Q: What does PBE+D3 give for Ga3AlP3As (space group Cm, #8)?
A: The calculated smallest direct gap is 1.347 eV.

Experiment gives unstrained Al2Se3 (wurtzite, P63mc) a band gap of 3.1 eV (298 K).
Q: What does PBE+D3(BJ) give for Al2Se3 (space group P-3m1) (+1.6% uniaxial strain along [1-100])?
A: The calculated smallest direct gap is 1.047 eV.

Task: estimate the DFT-r2SCAN result for B2CS (space group R3m).
Answer: calculated smallest direct gap 3.333 eV

Q: What does DFT-PBEsol give for InGa6As7 (space group R3m, #160) (at 6 GPa)?
A: The calculated smallest direct gap is 0.431 eV.

Task: estimate the DFT-PBEsol result for GeSi2 (space group P3m1, #156).
Answer: calculated smallest direct gap 1.169 eV

Task: estimate the DFT-HSE06 result for berlinite aluminum phosphate (space group P3221, #154).
Answer: calculated smallest direct gap 7.531 eV

Q: What does DFT-r2SCAN give for CuAu-ordered GaAlN2 (space group P-4m2)?
A: The calculated smallest direct gap is 3.161 eV.

In experiments on unstrained SiO2 (P42/mnm), the optical gap is 8.75 eV (single crystal, 290 K, optical absorption threshold).
Task: estimate the rVV10 result for SiO2 (space group P6222) (+1% biaxial strain in the (10-10) plane).
Answer: calculated smallest direct gap 5.410 eV

Task: estimate the DFT-PBEsol result for ordered Ge0.5Si0.5O2 (space group C2, #5) (on the lattice of SnSiO4).
Answer: calculated smallest direct gap 3.249 eV

Task: estimate the DFT-PBEsol result for HfSi3O8 (space group C2, #5) (at 9 GPa).
Answer: calculated smallest direct gap 3.993 eV

Q: What does WC give for a 2D sheet of Hf3S4Se2?
A: The calculated smallest direct gap is 1.081 eV.

In experiments on Ga0.75Al0.25N (alloy, P63mc), the band gap is 3.95 eV (film, 106 nm, 300 K, spectroscopic ellipsometry).
Task: estimate the DFT-PBE result for ordered Ga0.75Al0.25N (space group Cm, #8).
Answer: calculated smallest direct gap 2.222 eV